At the LDA level, an atomically thin sheet of GeSb₂Se₄ (-2% uniaxial strain in its plane, at right angles to a shortest lattice vector) (remark: doubtful) shows an ionization energy of 4.83 eV. At the r²SCAN level, Ge₄Si₅C₅ (Cm, no. 8) (-1.2% uniaxial strain along [100]) shows a density of states within about 0.4 eV of the Fermi level of 0.091 states/eV per atom, an energy relative to the unstrained cell of 1.370 meV/atom and a uniaxial stress, positive in tension of -2.725 GPa. At the PET-OMat-S (machine-learned potential) level, AgSbS₂ (R3m, no. 160) (remark: without LO-TO splitting) shows a highest zone-center phonon of 302 cm⁻¹. At the PBE level, CaCN₂ (R3̄m, no. 166) (+3% shear strain between [0001] and [1-100]) shows a lowest optical phonon at the zone centre (negative if imaginary) of 234.2 cm⁻¹, a mean electronic relative permittivity of 3.349 and a long-wavelength refractive index (mean over directions) of 1.830. According to rev-vdW-DF2, MnPO₃ (C2/m, no. 12) has a formation energy of -1.71 eV per atom. At the BLYP level, Al₄P₃As (R3m, no. 160) shows a transverse speed of sound in a polycrystal of 4.306 km/s and an elastic Debye temperature of 502.0 K. According to WC, CaMn₂Pb₂ (I4/mmm, no. 139) (spins alternating (110) planes) (remark: doubtful: it includes the strain energy of another functional's geometry) has an energy relative to the ferromagnetic start of -33.24 meV per Mn atom. According to PBEsol, FePt₂Ni₅ (P4/mmm, no. 123) (+1.5% biaxial strain in the (001) plane) has a density of states within about 0.2 eV of the Fermi level of 1.286 states/eV per atom, a spin polarisation near the Fermi level of -57.46 %, a largest spin moment on one atom of 2.924 μB, an energy relative to the unstrained cell of 4.215 meV/atom and a mean in-plane stress, positive in tension of 3.743 GPa. At the PBEsol level, Nb₃W₃PtAl (R3, no. 146) shows a density of states within about 0.2 eV of the Fermi level of 1.190 states/eV per atom. At the PBE level, MgSiP₂ (P3m1, no. 156) shows a formation energy of -0.24 eV per atom. When unstrained Cu2O (cuprite, Pn-3m) is measured, the band gap is 2.2 eV. According to PBE, cuprite (Cu₂O) (-3% uniaxial strain along [111]) has a calculated smallest direct gap of 0.401 eV. In the lab, CdSe (P63mc) shows a bulk modulus of 54 GPa (polycrystal, 298 K). At the LDA level, CdSe (P3₂21, no. 154) shows a bulk modulus of 32 GPa. According to PET-OMat-S (machine-learned potential), Sn₄SSe₂Te (Cm, no. 8) has a shear modulus (Hill average) of 12.51 GPa, a Young's modulus (Hill average) of 32.86 GPa, a Poisson's ratio (Hill average) of 0.313, a longitudinal speed of sound in a polycrystal of 2.831 km/s, a transverse speed of sound in a polycrystal of 1.476 km/s and an elastic Debye temperature of 160.7 K. According to PBE, K₂PtC₂ (P3̄m1, no. 164) (+3% uniaxial strain along [11-20], other dimensions held) has an energy relative to the unstrained cell of 2.491 meV/atom and a uniaxial stress, positive in tension of 1.055 GPa. In the lab, unstrained La2TiO5 (Pnma) shows a volume of 15.46 Å³/atom (293 K, diffraction). At the r²SCAN level, orthorhombic La₂TiO₅ (+1% biaxial strain in the (010) plane) shows a volume of 15.6 Å³ per atom. According to PET-MAD-S 1.6 (machine-learned potential), Bi₂Se (I4₁/amd, no. 141) (+1% uniaxial strain along [001]) has a volume of 32.2 Å³ per atom. At the PBE+D3(BJ) level, MgZnO2 (P-4m2) (-2.4% biaxial strain in the (110) plane) shows a volume of 11.8 Å³ per atom. According to AM05, Sr2CaTi3O9 (P4/mmm) (at 6 GPa) (remark: doubtful) has a hole mass (harmonic mean over directions) of 1.095 m_e. According to LAK, Cd₄SSeTe₂ (P3m1, no. 156) (P3m1 order with 30% unlike pairs) has a hole mass (harmonic mean over directions) of 0.316 m_e. At the PET-OMat-S (machine-learned potential) level, Hf3ZrNb2N6 (P3m1) shows a formation energy of -1.53 eV per atom. According to PBEsol, Ta₄NbC₅ (C2/m, no. 12) has a volume of 11.0 Å³ per atom. Experimentally, ZnS (sphalerite, F-43m) has a formation enthalpy of -206 kJ/mol, or -1.068 eV/atom (298 K). At the PBEsol level, 2H-ZnS (started as wurtzite) shows a formation energy of -0.90 eV per atom. At the PBE+D3(BJ) level, BPTe₄ (I222, no. 23) shows a formation energy of 0.31 eV per atom. At the r²SCAN level, an atomically thin sheet of WSeTe (+3% biaxial strain in its plane) (remark: doubtful) shows an electron affinity of 3.78 eV.